DFT results

crystal & symmetry & system & functional & remark & result & measured \\
\hline
bcc chromium & - & - & DFT (PBEsol) & - & elastic constant C44 103.9 GPa; Poisson's ratio (Hill average) 0.298; longitudinal speed of sound in a polycrystal 7.718 km/s; transverse speed of sound in a polycrystal 4.142 km/s; elastic Debye temperature 616.9 K & C44 = 99 GPa (bcc, 298 K), Poisson's ratio = 0.21 (polycrystal, 295 K), longitudinal speed of sound = 6.65 km/s (isotropic), transverse speed of sound = 4000 m/s (polycrystal), Debye temperature = 630 K (low-temperature value) \\
β-magnesium chloride & - & +1.5% biaxial strain parallel to (0001), zero out-of-plane strain & rVV10 & without LO-TO splitting & top optical phonon 320 cm-1 & - \\
sodium lanthanum titanate (NaLaTi2O6) & Amm2 & constrained to the NaLaHf2O6 lattice & DFT (PBEsol) & - & calculated band gap 2.4 eV & - \\
rock-salt zirconium carbide & - & under 10 GPa pressure & DFT (PBEsol) & without LO-TO splitting & top optical phonon 476 cm-1 & ZrC (Fm-3m) at ambient pressure: zone-centre TO phonon = 13 THz, or 434 cm⁻¹ (zone-centre optical mode, TO and LO not distinguished) \\
rutile hafnium oxide & P42/mnm & - & DFT (PBEsol) & - & hole mass (harmonic mean over directions) 1.942 m_e & - \\
TaVS2Se2 & P3m1 & constrained to the TaReS2Se2 lattice & DFT-LDA & - & net moment 0.1 μB/atom & - \\
GaAlNP & P3m1 & - & DFT (PBE) & - & volume 16 Å³/atom & - \\
WTiO4 & Pmmm & (100) in-plane biaxial strain of -1.5% & PET-OMAD-S (machine-learned potential) & - & volume 11 Å³/atom & - \\
SnSi2Ge3 & Imm2 & (001) in-plane biaxial strain of -1.2% & GFN1-xTB (tight binding) & - & energy relative to the unstrained cell 2.312 meV/atom; mean in-plane stress, positive in tension -1.274 GPa & - \\
Ge2Bi2Te5 & Cm & - & DFT (PBEsol) & doubtful: the k-points may have missed a band edge, or a crossing of bands & mean electron mass 0.16 m_e & - \\
CaMgTe2 & P3m1 & - & PBE0@PBE & - & calculated band gap 3.8 eV & - \\
Ta2Nb3N5 & C2/m & under 8 GPa pressure & DFT (r2SCAN) & - & volume 11 Å³/atom & - \\
SiSeH2 & P4/mmm & - & rev-vdW-DF2 & - & volume 14 Å³/atom & - \\
hafnium germanate (HfGeO4) & P-4m2 & - & DFT (PBE) & doubtful: the cell is unstable against strain in DFT & elastic constant C11 238.9 GPa; elastic constant C12 259.6 GPa; elastic constant C13 72.86 GPa; elastic constant C33 179.1 GPa; elastic constant C44 -662.5 GPa & - \\
MgZnO2 & P4/mmm & (001) in-plane biaxial strain of -3% & vdW-DF-cx & without LO-TO splitting & top optical phonon 474 cm-1 & - \\
Pd2SnGe & Pmn21 & under uniaxial strain of -1% in the [100] direction & TPSS & - & density of states within about 0.2 eV of the Fermi level 0.249 states/eV per atom & - \\
2H-tungsten diselenide & - & (0001) in-plane biaxial strain of -2% & PBE0 & - & calculated band gap 2.1 eV & unstrained WSe2 (layered bulk crystal, P63/mmc): band gap = 1.32 eV (scanning tunnelling spectroscopy) \\
BiAsN2F2 & C2/c & +1.5% shear strain between [001] and [010] & PBE+D3(BJ) & doubtful: the k-points may have missed a band edge, or a crossing of bands & calculated band gap 2.2 eV & - \\
InAlAsSb & R3m & - & DFT (r2SCAN) & doubtful: it includes the strain energy of another functional's geometry & energy of formation -0.3 eV/atom & - \\
Co3Ni2Si10 & I4/mmm & -2.4% biaxial strain in the (110) plane & DFT (PBE) & - & density of states within about 0.4 eV of the Fermi level 0.220 states/eV per atom; energy relative to the unstrained cell 9.900 meV/atom; mean in-plane stress, positive in tension -5.188 GPa & - \\
Sr2PtPd3As4 & Cm & - & DFT (PBE) & - & lattice constant a 11.17 Å; lattice constant b 4.476 Å; lattice constant c 9.030 Å; density 7.939 g/cm³; mean distance to the nearest neighbour 2.683 Å; β of the conventional cell 113.6 ° & - \\
Sn2CSi5 & Cmm2 & at 2 GPa & DFT-LDA & - & volume 20 Å³/atom & - \\
Ge5STe4 & I4/mmm & at 1 GPa & DFT (PBE) & - & change in volume -1.970 % & - \\
PtPdSe2S2 & - & ultrathin sheet & PW91 & doubtful & electron affinity 4.5 eV & - \\